WMo2Si6 [C222], -4.5% biaxial strain in the (001) plane by hybrid DFT (HSE06) → calculated Eg 0.73 eV
Mg2Zn2TeSe3 [No. 42] by DFT-PBEsol → calculated Eg 1.42 eV
Al4Zr2C5 (aluminum zirconium carbide) [No. 166], ε_biax = +1.5% in the (0001) plane by DFT (r2SCAN) → calculated Eg 0.00 eV
anatase titanium dioxide [No. 141] by HSE03 → calculated Eg 3.35 eV [observed: band gap 3.15 eV (anatase)]
GaAl3N4 (gallium aluminum nitride) [No. 215] by HSE06@PBE → calculated Eg 4.68 eV [observed: Al0.75Ga0.25N (alloy, wurtzite, P63mc): band gap 5.25 eV (film, 300 K, deep-UV photoluminescence)]
InS (indium monosulfide), nanosheet, isotropic in-plane strain of +6% by DFT-PBE → calculated Eg 0.74 eV
In3GaO6 (indium gallium oxide) [No. 146], ε_biax = -1% in the (0001) plane by HSE06@PBE → calculated Eg 3.02 eV
GaP (gallium phosphide) [No. 187] by DFT-PBE → calculated Eg 0.00 eV [observed: GaP (phase not stated): band gap 2.32 eV (77 K)]
Ga3PAsSb [Cm], on the lattice of In3PAsSb by DFT (r2SCAN) → calculated Eg 0.00 eV
HfGeO4 (hafnium germanate) [No. 14] by DFT-PBE → calculated Eg 2.39 eV
CaIrO3-type sodium nickel fluoride by hybrid DFT (HSE06) → calculated Eg 6.06 eV
rutile tin dioxide by optB88-vdW → calculated Eg 0.49 eV [observed: band gap 3.6 eV (n-type)]